Computed values

PBE gives the (110) surface of YScN2 (space group P4/mmm) (11.8 Å thick film) an ionization potential (IP) of 3.21 eV.
PET-OMat-S (machine-learned potential) predicts that Fe6Co5Ni (space group Cmmm) has a lowest zone-center optical phonon frequency (negative if imaginary) of 69.45 cm-1.
PBE predicts that a two-dimensional structure of VReSe4 has an ionization potential (IP) of 5.16 eV.
vdW-DF-cx gives the (001) surface of MnP-type rhodium monogermanide (13.0 Å thick film) an E_vac − E_F of 4.64 eV.
AM05 gives Sc2BiAlO6 (space group R-3) a harmonic average of the effective mass of holes over crystal directions of 2.378 m_e.
LDA predicts that a sheet of 4H-SnS2 (space group P63mc) (2 layers) has a calculated VBM–CBM gap of 1.37 eV. In the lab, bulk SnS2 (4-layer polytype, P63mc) shows a band gap of 2.22 eV (optical absorption).
PBE0@PBE gives an As atom occupying a P lattice site (site 2 of 3) in a sheet of silicon monophosphide (1 in every 18 substituted) a calculated largest eigenvalue gap in the neighborhood of the Fermi level of 3.305 eV and a calculated gap between the highest occupied and lowest unoccupied levels of 3.305 eV.
PBE gives ordered Sn0.25Ge0.75 (space group Pmn2_1) (remark: doubtful) a DOS within ~0.2 eV of E_F of 0.049 states/eV per atom.
r2SCAN gives zirconium sulfocarbide MAX phase a DOS within ~0.4 eV of E_F of 0.222 states/eV per atom.
PBE+D3(BJ) predicts that an As atom occupying a Te lattice site (next to 3 Mo) in WMoSe3Te (space group P3m1) (1 in every 6 substituted) has a cell parameter a of 3.315 angstrom, a unit-cell edge length c of 25.83 angstrom, an average bond length at the dopant site (3 nearest neighbors) of 2.577 angstrom and a relative variation of the volume per atom of -1.274 %.
LDA gives the (110) surface of B2 BeNi (9.1 Å thick film) an E_vac − E_F of 5.40 eV.
r2SCAN predicts that Ge substituting for As (site 2 of 3) in Ga4NAs3 (space group Cm) (8.33% Ge) has a cell parameter a of 12.64 angstrom, a unit-cell edge length b of 3.767 angstrom, a unit-cell edge length c of 6.659 angstrom, an average bond length at the dopant site (4 nearest neighbors) of 2.447 angstrom and a relative variation of the volume per atom of -0.038 %.